Crystal & Symmetry & Functional & Formation energy [eV/atom] & lab value \\
\hline
In$_{2}$Sn$_{2}$Se$_{5}$ & C2/m, no. 12 & r²SCAN+rVV10 & -0.47 & - \\
Mg$_{2}$Au$_{3}$Zn$_{5}$ & Cmc2$_{1}$, no. 36 & r²SCAN & -0.30 & - \\
C18H16N2O4 & P-1 & r²SCAN+rVV10 & -0.20 & - \\
Zr$_{2}$Mo$_{3}$Cr & R$\bar{3}$m, no. 166 & r²SCAN & -0.06 & - \\
Te3Se & Pmmn & r²SCAN+rVV10 & 0.10 & - \\
Sc$_{2}$C & P6$_{3}$/mmc, no. 194 & r²SCAN & -0.53 & - \\
CsErCuSe$_{3}$ & Cmcm, no. 63 & r²SCAN+rVV10 & -1.40 & - \\
Ce$_{2}$RuZn$_{4}$ & P4/nmm, no. 129 & r²SCAN & -0.42 & - \\
ordered Mg$_{0.75}$Hg$_{0.25}$O & Pmn2$_{1}$, no. 31 & r²SCAN & -2.20 & - \\
LaMn$_{2}$Si$_{3}$ & Cmcm, no. 63 & r²SCAN & -0.48 & - \\
Sr$_{6}$PN$_{2}$F$_{3}$ & C2/m, no. 12 & r²SCAN & -2.10 & - \\
Na3SbSe3 & P213 & r²SCAN+rVV10 & -0.99 & - \\
AuZr6N4 & Cmcm & r²SCAN & -1.56 & - \\
Sc$_{2}$CBr$_{2}$ & R$\bar{3}$m, no. 166 & r²SCAN+rVV10 & -1.53 & - \\
C$_{7}$H$_{4}$FO$_{5}$PZn$_{2}$ & P2$_{1}$/c, no. 14 & r²SCAN+rVV10 & -0.94 & - \\
MoPdPt & Pmmn, no. 59 & r²SCAN & -0.24 & - \\
IrPd$_{2}$Bi$_{4}$ & C2/m, no. 12 & r²SCAN & -0.14 & - \\
AgIn$_{5}$O$_{8}$ & F$\bar{4}$3m, no. 216 & r²SCAN & -1.56 & - \\
YScO$_{2}$S & P2$_{1}$/m, no. 11 & r²SCAN & -3.38 & - \\
SrIr$_{4}$Ga$_{6}$ & P$\bar{6}$m2, no. 187 & r²SCAN & -0.52 & - \\
Na$_{2}$CuVF$_{7}$ & Pnma, no. 62 & r²SCAN+U & -2.78 & - \\
CsOsTaO$_{6}$ & Imma, no. 74 & r²SCAN & -2.11 & - \\
Li4NpTa3N8 & R-3m & r²SCAN & -1.19 & - \\
IrGa & C2/m, no. 12 & r²SCAN & -0.44 & IrGa (Pm-3m): formation enthalpy -86.6 kJ/mol (298 K, direct synthesis calorimetry) \\
TiNbMo & P3m1 & r²SCAN & -0.08 & - \\
Sc$_{2}$NiGa & P4/mmm, no. 123 & r²SCAN & -0.57 & - \\
Ti$_{4}$GeC$_{2}$S & P$\bar{6}$m2, no. 187 & r²SCAN & -1.15 & - \\
Na$_{3}$Ca$_{2}$PaSe$_{6}$ & C2/m, no. 12 & r²SCAN+rVV10 & -1.81 & - \\
CaLa$_{5}$Y$_{4}$ & P4/mmm, no. 123 & r²SCAN & 0.02 & - \\
Ti4MoGa3 & I4/mmm & r²SCAN & -0.46 & - \\
C$_{6}$H$_{3}$B$_{3}$F$_{9}$K$_{3}$ & P$\bar{1}$, no. 2 & r²SCAN+rVV10 & -1.85 & - \\
KPdU2S4 & Cmcm & r²SCAN & -1.62 & - \\